1. BaPb3Ti4O12 (I4mm): PBE0 computed band gap 3.96 eV
2. GeSc2Se2Te2 (Imm2), (100) facet, 8.4 Å film: LDA computed band gap 0.40 eV
3. GaAlAs2, (11-20) thin film, about 10 Å thick ({110} on the underlying cubic axes), with Sb for the outermost As: PBE0@PBE computed band gap 1.60 eV
4. orthorhombic Ag2SO4 (Fddd), (001) surface, 9.2 Å film: LDA computed band gap 1.42 eV [lab value: bulk Ag2SO4 (orthorhombic, Fddd): band gap 3.86 eV (powder, 300 K, UV-vis-NIR diffuse reflectance)]
5. NbSeTe (P63mc): PBE+rVV10L computed band gap 0.00 eV
6. Sn2PtS3Se3 (Cm): optB88-vdW computed band gap 0.53 eV
7. W2MoS4Se2 (Cm): optB86b-vdW computed band gap 0.81 eV
8. SnPb2GeSe4 (P4/mmm): r2SCAN computed band gap 0.00 eV
9. ScInGaAlN4 (P2/m): HSE06 computed band gap 3.09 eV
10. SnGeSb4Te8 (C2/m), freestanding sheet, 1 layer: HSE06@PBE computed band gap 0.87 eV
11. TiSiC2 (P3m1), (11-20) facet, 8.1 Å film: HSEsol computed band gap 1.76 eV
12. Rb4B4Se5S7 (P1): PBEsol computed band gap 1.80 eV